Computed values

Task: estimate the r²SCAN result for Ti₃V₃Pt₂ [R32].
Answer: maximum integrated spin magnetization within an atomic sphere 0.84 Bohr magnetons

Task: estimate the r2SCAN+U+rVV10 result for NaTl₂VCl₆ [C2/m].
Answer: maximum integrated spin magnetization within an atomic sphere 1.74 Bohr magnetons

Task: estimate the r2SCAN+U result for Cs3NaPu2Cl9 [P-3m1].
Answer: maximum integrated spin magnetization within an atomic sphere 5.07 Bohr magnetons

Q: What does r²SCAN give for Mn2CoIn [Imm2]?
A: The maximum integrated spin magnetization within an atomic sphere is 3.81 Bohr magnetons.

Task: estimate the r²SCAN result for Sc₂FeSi₂ [C2/m].
Answer: maximum integrated spin magnetization within an atomic sphere 1.90 Bohr magnetons

Q: What does r²SCAN give for Pu₂O₂(CN₂) [P3̄m1]?
A: The maximum integrated spin magnetization within an atomic sphere is 4.33 Bohr magnetons.

Task: estimate the r²SCAN result for MnRhZn [Cm].
Answer: maximum integrated spin magnetization within an atomic sphere 3.79 Bohr magnetons

Q: What does r²SCAN give for Fe₅Si₃ [I4/mcm]?
A: The maximum integrated spin magnetization within an atomic sphere is 2.26 Bohr magnetons and the E(best non-AM order) − E(best AM order) is -235 meV per magnetic atom.
Measurements on Fe5Si3 (D8_8 (Mn5Si3 type), P63/mcm) find an ordered moment of 1.55 μB (for Fe, 0 K, 6g site).

Task: estimate the r²SCAN result for HfCr₅P₃ [P2₁/m].
Answer: maximum integrated spin magnetization within an atomic sphere 2.82 Bohr magnetons

Task: estimate the r²SCAN result for LiSr3IrO6 [C2/c].
Answer: maximum integrated spin magnetization within an atomic sphere 0.80 Bohr magnetons and E(best non-AM order) − E(best AM order) -5.0 meV per magnetic atom

Task: estimate the r²SCAN result for MnRh₅Pt₂ [I4/mmm].
Answer: maximum integrated spin magnetization within an atomic sphere 3.64 Bohr magnetons

Task: estimate the r²SCAN result for Sc₈GaAl₂ [Immm].
Answer: maximum integrated spin magnetization within an atomic sphere 0.55 Bohr magnetons

Task: estimate the r²SCAN result for ZrMn₆Ga₆ [Imm2].
Answer: maximum integrated spin magnetization within an atomic sphere 3.26 Bohr magnetons and E(best non-AM order) − E(best AM order) -53 meV per magnetic atom

Task: estimate the r²SCAN result for Ba₂Mn₂As₂O [C2/m].
Answer: maximum integrated spin magnetization within an atomic sphere 3.62 Bohr magnetons

Q: What does r²SCAN give for Ti₂Bi [I4/mmm]?
A: The maximum integrated spin magnetization within an atomic sphere is 1.38 Bohr magnetons.

Q: What does r²SCAN give for half-Heusler TiNiSb?
A: The maximum integrated spin magnetization within an atomic sphere is 0.46 Bohr magnetons.

Q: What does r²SCAN give for RbHgZnF₆ [C2/m]?
A: The maximum integrated spin magnetization within an atomic sphere is 0.20 Bohr magnetons.

Task: estimate the r²SCAN result for Sc₅Co₆Al [Cmmm].
Answer: maximum integrated spin magnetization within an atomic sphere 1.14 Bohr magnetons

Task: estimate the r2SCAN+U result for Ru-1212 (Ru-1212) [P4/mbm].
Answer: maximum integrated spin magnetization within an atomic sphere 6.89 Bohr magnetons, mean spin-splitting energy over the uppermost 1 eV of the occupied bands 0.009 eV and average spin splitting within 1 eV above the conduction band minimum 0.033 eV
Measurements on Sr2GdCu2RuO8 (P4/mmm) find an ordered moment of 7 μB (for Gd, along c).

Task: estimate the r2SCAN+U result for BaMn(SO₄)₂ [C2/m].
Answer: maximum integrated spin magnetization within an atomic sphere 4.24 Bohr magnetons

Task: estimate the r²SCAN result for YCo₄Si [Cmmm].
Answer: maximum integrated spin magnetization within an atomic sphere 1.85 Bohr magnetons and E(best non-AM order) − E(best AM order) -179 meV per magnetic atom
Experiment gives YCo4Si (hexagonal CaCu5-type, P6/mmm) an ordered moment of 0.56 μB (for Co, 5 K, powder neutron diffraction).

Task: estimate the r²SCAN result for CrPd₂Si₃ [Pmc2₁].
Answer: maximum integrated spin magnetization within an atomic sphere 0.57 Bohr magnetons and E(best non-AM order) − E(best AM order) -5.5 meV per magnetic atom

Task: estimate the r²SCAN result for AgCrTiS₄ [P2/m].
Answer: maximum integrated spin magnetization within an atomic sphere 2.69 Bohr magnetons

Q: What does r2SCAN+U+rVV10 give for CsNiRuCl6 [P312]?
A: The maximum integrated spin magnetization within an atomic sphere is 1.67 Bohr magnetons.

Q: What does r2SCAN+U give for CaCrO3 [Pnma]?
A: The maximum integrated spin magnetization within an atomic sphere is 1.63 Bohr magnetons, the mean spin-splitting energy over the uppermost 1 eV of the occupied bands is 0.014 eV and the average spin splitting within 1 eV above the conduction band minimum is 0.012 eV.
In experiments on it, the ordered moment is 1.09 μB (orthorhombic perovskite, for Cr).

Task: estimate the r²SCAN result for Zr₅Fe₂Pt [I4/mcm].
Answer: maximum integrated spin magnetization within an atomic sphere 2.06 Bohr magnetons and E(best non-AM order) − E(best AM order) -38 meV per magnetic atom

Task: estimate the r2SCAN+U+rVV10 result for RbVCl₃ [P6₃/mmc].
Answer: maximum integrated spin magnetization within an atomic sphere 2.43 Bohr magnetons and E(best non-AM order) − E(best AM order) -0.6 meV per magnetic atom
As measured, it has an ordered moment of 2.31 μB (for V, neutron diffraction).

Q: What does r²SCAN give for V12IrGa3 [Pmmm]?
A: The maximum integrated spin magnetization within an atomic sphere is 0.66 Bohr magnetons.

Task: estimate the r2SCAN+U result for Ag₂Ni₂SbO₆ [C2/m].
Answer: maximum integrated spin magnetization within an atomic sphere 1.53 Bohr magnetons

Q: What does r2SCAN+rVV10 give for CsGdHgSe₃ [Cmcm]?
A: The maximum integrated spin magnetization within an atomic sphere is 6.99 Bohr magnetons and the E(best non-AM order) − E(best AM order) is -1.1 meV per magnetic atom.

Q: What does r2SCAN+U give for Li₂CoP₂O₇ [C2/c]?
A: The maximum integrated spin magnetization within an atomic sphere is 2.58 Bohr magnetons, the mean spin-splitting energy over the uppermost 1 eV of the occupied bands is 0.019 eV, the average spin splitting within 1 eV above the conduction band minimum is 0.001 eV and the E(best non-AM order) − E(best AM order) is 0.0 meV per magnetic atom.

Q: What does r²SCAN give for LaMnB₄ [Pbam]?
A: The maximum integrated spin magnetization within an atomic sphere is 2.70 Bohr magnetons and the E(best non-AM order) − E(best AM order) is -6.1 meV per magnetic atom.